{"compound": "Ni2GeSi", "space_group": "P21", "method": "PBE", "volume [Å³ per atom]": 12.4}
{"compound": "antifluorite Mg2Sn", "space_group": "Fm-3m", "method": "r2SCAN", "melting point [K]": 1161, "experiment": "melting point = 1051 K"}
{"compound": "PtNi", "space_group": "#164", "method": "r2SCAN", "density of states within about 0.2 eV of the Fermi level [states/eV per atom]": 1.041, "mean Fermi velocity [10⁵ m/s]": 3.470, "spin polarisation near the Fermi level [%]": -64.06, "largest spin moment on one atom [μB]": 0.965, "experiment": "Ni0.5Pt0.5 (alloy, Fm-3m): ordered moment = 0.28 μB (for Ni, magnetic diffuse neutron scattering)"}
{"compound": "Li2ZnCdP2", "space_group": "#115", "system": "uniaxial strain ∥ [100]: -2%", "method": "HSE06@PBE", "calculated smallest direct gap [eV]": 1.714}
{"compound": "AuAg8In2Sb", "space_group": "Amm2", "system": "-0.8% biaxial strain in the (001) plane", "method": "PBE", "longest distance from Sb to its first shell of neighbours [Å]": 3.313, "strain normal to the (001) plane [%]": 1.014}
{"compound": "GaAl2N3", "space_group": "#164", "system": "under biaxial strain of +3.6% in the (10-10) plane, other dimensions fixed", "method": "GLLB-SC", "calculated band gap [eV]": 3.97, "experiment": "GaAl2N3 (alloy, P63mc): band gap = 4.87 eV (film, optical transmittance and reflectance)"}
{"compound": "Zn2SSe", "space_group": "#8", "method": "WC", "calculated band gap [eV]": 1.56}
{"compound": "RbMgNdHg", "space_group": "#216", "method": "PBE", "remark": "not the ground state; doubtful: the cells may be in different spin or electronic states, so their differences needn't come from the stated change", "density of states within about 0.2 eV of the Fermi level [states/eV per atom]": 5.097, "mean Fermi velocity [10⁵ m/s]": 0.684, "spin polarisation near the Fermi level [%]": 80.10, "largest spin moment on one atom [μB]": 3.595}